HSEsol run on Sc2InN3 (space group P2/m) finished: computed direct band gap = 1.817 eV
DFT-PBEsol run on tetragonal LiCsI₂ (space group P4/nmm) finished: computed direct band gap = 3.950 eV
DFT-HSE06 run on rhombohedral Lu₄Ba₃O₉ (space group R3) finished: computed direct band gap = 4.997 eV [experimental value: band gap 5.64 eV (powder, diffuse reflectance)]
r²SCAN-L run on trigonal GaInN₂ (space group P3m1), -3% uniaxial deformation along [0001], cell otherwise fixed finished: computed direct band gap = 0.580 eV [experimental value: In0.5Ga0.5N (alloy, wurtzite, P63mc): band gap 1.75 eV (film, 295 K, optical absorption)]
DD-r²SCANH+SOC run on rhombohedral Sb₂Se₃ (space group R3̄c) finished: computed direct band gap = 0.728 eV [experimental value: Sb2Se3 (orthorhombic, Pnma): smallest direct gap 1.17 eV (298 K)]
HSE12s run on monoclinic Cd₃PClI₂ (space group Pm) finished: computed direct band gap = 2.049 eV
DFT-HSE06 run on monoclinic RbCsSb₂F₈ (space group C2) finished: computed direct band gap = 5.679 eV
DFT-HSE06 run on rhombohedral Cd₄MgS₂Se₃ (space group R3m), lattice fixed to that of MgZn₄S₂Se₃ finished: computed direct band gap = 1.969 eV
mTASK run on Ti2SSeTe2 (space group P3m1) (remark: doubtful: the gap is so narrow that the bands may be crossed or inverted) finished: computed direct band gap = 0.351 eV
BLYP run on monoclinic Cd₂CaCs₂Te₄ (space group C2/m) finished: computed direct band gap = 1.571 eV
DFT-HSE06 run on tetragonal MoSnY₂O₈ (space group I4̄) finished: computed direct band gap = 4.194 eV
DFT-r2SCAN run on CdZn5S4Te2 (space group P3m1), on the lattice of MgZn5S4Te2 (remark: doubtful: the gap is so narrow that the bands may be crossed or inverted) finished: computed direct band gap = 0.077 eV
DFT-r2SCAN run on half-Heusler ZnLiAs, -2% strain applied along the [110] axis finished: computed direct band gap = 1.194 eV [experimental value: unstrained ZnLiAs (F-43m): band gap 1.5 eV (direct)]
rSCAN run on cubic AlBaNaH₆ (space group F4̄3m) finished: computed direct band gap = 3.373 eV
PBEsol+D3 run on orthorhombic Li₂Na₂Cs₄TeSe₃ (space group Fmm2), at a pressure of 1.5 GPa finished: computed direct band gap = 2.417 eV
AK13 run on orthorhombic Zn₃CdS₂Se₂ (space group Cmm2) finished: computed direct band gap = 2.751 eV
r²SCAN+D3(BJ) run on rhombohedral AlCl₃ (space group R3̄), at a pressure of 3 GPa finished: computed direct band gap = 6.164 eV
HSE06+D3(BJ) run on CdI2-type SiS₂ (space group P3̄m1), +1.5% strain applied along the [112̄0] axis finished: computed direct band gap = 2.854 eV, strain-induced change in total energy = 2.517 meV/atom, uniaxial stress (tension positive) = 3.155 GPa
HSE06+D3(BJ) run on α-Bi₂SeO₅ (space group Aem2), (100)-plane biaxial strain: -1.6% finished: computed direct band gap = 4.081 eV
DFT-HSE06 run on triclinic Ga₃AlIn₂P₆ (space group P1) finished: computed direct band gap = 2.321 eV
DFT-HSE06 run on orthorhombic AuLaSe₂ (space group Pnnm), lattice fixed to that of LaAuS₂ finished: computed direct band gap = 2.140 eV
AM05 run on zinc blende MgTe, -1% strain applied along the [110] axis finished: computed direct band gap = 2.431 eV [experimental value: unstrained MgTe (zincblende, F-43m): band gap 3.4 eV (direct, low temperature)]
DFT-HSE06 run on rhombohedral GaIn₃PAs₃ (space group R3m) finished: computed direct band gap = 0.356 eV
mBJ run on 3R-CuYO₂, [112̄0], [11̄00] shear strain component = +4.5% finished: computed direct band gap = 2.749 eV